DFT results

Pb in Im-3m was studied in DFT (PBE) (remark: doubtful), where its energy relative to fcc equals 27.73 meV/atom.

Within PBE+D3(BJ), B4N3P in P-6m2 is found to have a mean atomic volume of 11 Å³/atom.

Within HSEsol, Ca2HfRuO6 in P4/mmm (with the lattice vectors of Sr2HfRuO6) (remark: doubtful) is found to have a magnetic moment per atom of 0.2 Bohr magnetons per atom.

wurtzite MgSe in P63mc was studied in r2SCAN meta-GGA, where its static dielectric constant ε_0 equals 7.

A sheet of Ge2PbC3 (+4.8% biaxial strain in its plane) was studied in RPBE, where its density of states within about 0.2 eV of the Fermi energy equals 0.152 states/eV per atom.

Sr2ZrHfO6 in P4/mbm was studied in DFT-LDA (remark: doubtful), where its hole effective mass (harmonic mean over directions) equals 2.485 m0.

orthorhombic PbF2 was studied in DFT-LDA (remark: doubtful: it includes the strain energy of another functional's geometry), where its E_f equals -2.6 eV atom⁻¹. As measured, PbF2 (Pnma) has a formation enthalpy of -664 kJ/mol, or -2.294 eV/atom (orthorhombic).

B2 CsCl was studied in PBE0, where its calculated E_g (direct) equals 7.076 eV. As measured, it has a band gap of 8.3 eV (CsCl type, mostly low-temperature values).

InAsAl2P4 in P3m1 was studied in r2SCAN+D3(BJ) (remark: doubtful), where its density of states within about 0.2 eV of the Fermi energy equals 0.160 states/eV per atom.

Within PET-OMat-S (machine-learned potential), MoHf2C3 in P63mc is found to have a mean atomic volume of 15 Å³/atom.

Within r2SCAN meta-GGA, LaLuSc2O6 in Pm (on the lattice of LaLuY2O6) is found to have a mean NN distance of 2.164 Å and a mean first-shell distance ⟨R⟩ for the Sc site of 2.211 Å.

MgZnO2 in Pmn21 was studied in DFT (PBEsol), where its E_f equals -2.0 eV atom⁻¹.

In2GaTe2Se in P3m1 ((0001) plane strained biaxially by -3%) was studied in DFT (PBEsol) (remark: doubtful), where its strain energy equals 9.518 meV/atom.

CsCu2Cl3 in Cmcm was studied in DFT (PBEsol), where its a-axis length equals 9.707 Å, its b-axis length equals 12.22 Å, its unit cell dimension c equals 5.163 Å, its ρ equals 3.973 g/cm3 and its mean NN distance equals 2.491 Å. When it is measured, a = 9.498, b = 11.887, c = 5.594 Å (diffraction, on the paper's own axes).

Within rigid-ion Morse (force field), GdAlO3 in P3m1 (remark: doubtful: it relaxed to a cell whose proportions differ from the given one's by over 8%) is found to have a mean atomic volume of 12 Å³/atom. In the lab, GdAlO3 (Pnma) shows a volume of 10.38 Å³/atom (295 K, diffraction).

Within HSE06@PBE, PbSi4C7 in P-6 (under 1 GPa) is found to have a calculated E_g (direct) of 0.772 eV.

SnSiO4 in I-4 was studied in DFT (PBEsol), where its electron band mass equals 0.60 m0.

rocksalt SrTe in Fm-3m (uniaxial ε_[111] = +2%, ε_⊥ = 0) was studied in DFT (PBEsol), where its calculated E_g (direct) equals 2.341 eV. When unstrained SrTe (Fm-3m) is measured, the smallest direct gap is 3.6 eV (optical spectroscopy).

Within r2SCAN meta-GGA, Pb3AsPO8 in R3m is found to have a calculated E_g (direct) of 3.788 eV.

Within rev-vdW-DF2, Pb2ZnSe3 in I4/mmm (remark: doubtful) is found to have a density of states within about 0.2 eV of the Fermi energy of 0.052 states/eV per atom.

CsLiCoF4 in P4/mmm was studied in rVV10 (remark: not the ground state), where its calculated band-gap energy equals 0.0 eV.

NbWS3Se in P3m1 (+3% (0001) biaxial strain, out-of-plane dimension fixed) was studied in rev-vdW-DF2, where its density of states within about 0.2 eV of the Fermi energy equals 0.494 states/eV per atom, its strain energy equals 24.84 meV/atom and its average in-plane stress (tensile positive) equals 6.691 GPa.

Within revPBE+D3, w-BN ((0001) plane strained biaxially by +1.2%) (remark: without LO-TO splitting) is found to have a highest Γ-point phonon frequency of 1114 1/cm. Measurements on unstrained BN (hexagonal, AA' stacking, P63/mmc) find a highest zone-centre phonon of 1366 cm⁻¹ (Raman spectroscopy).

Within DFT (PBEsol), an atomically thin sheet of InGaSe3 (+2% in-plane uniaxial strain perpendicular to the shortest lattice vector) (remark: doubtful) is found to have a VBM depth below vacuum of 6.1 eV.

Within MACE-MPA-0 (machine-learned potential), ZrTi3Se8 in P-4m2 ((100) plane strained biaxially by -1%) is found to have a strain energy of 0.788 meV/atom and an average in-plane stress (tensile positive) of -0.535 GPa.

Within PET-OMat-S (machine-learned potential), CdAl2 in P-3m1 is found to have a single-crystal elastic constant C11 of 93.32 GPa, a single-crystal elastic constant C12 of 64.72 GPa, a single-crystal elastic constant C13 of 53.33 GPa, a single-crystal elastic constant C33 of 72.58 GPa and a single-crystal elastic constant C44 of 5.20 GPa.

γ-Nb4N3 in I4/mmm (+1% biaxial strain in the (100) plane) was studied in DFT (PBEsol), where its unit cell dimension c equals 8.671 Å, its ρ equals 8.270 g/cm3, its mean NN distance equals 2.170 Å, its min. Nb–1NN distance equals 2.167 Å, its longest center-to-vertex distance in the Nb coordination polyhedron equals 2.203 Å and its out-of-plane strain normal to (100) equals -0.343 %. When unstrained Nb4N3 (tetragonal ordered, I4/mmm) is measured, a = 4.382, c = 8.632 Å. When unstrained NbN0.75 (alloy, tetragonal, I4/mmm) is measured, the density is 8.32 g/cm³ (300 K, 42.9 at.% N).

Within DFT (PBE), alpha-ThSi2-type LaSi2 is found to have a mean atomic volume of 22 Å³/atom.

Within DFT (PBE), Zr2Co12P7 in P-6 is found to have an E_f of -0.8 eV atom⁻¹.

GaB4N5 in R3m was studied in optB88-vdW, where its E_f equals -0.9 eV atom⁻¹.

VPt2Se4Te2 in C2/m was studied in rSCAN (remark: doubtful: it includes the strain energy of another functional's geometry), where its E_f equals -0.4 eV atom⁻¹.

Within MACE-MPA-0 (machine-learned potential), LaAlTa2O8 in C2 ((100) plane strained biaxially by +1%) is found to have a strain energy of 1.785 meV/atom and an average in-plane stress (tensile positive) of 2.102 GPa.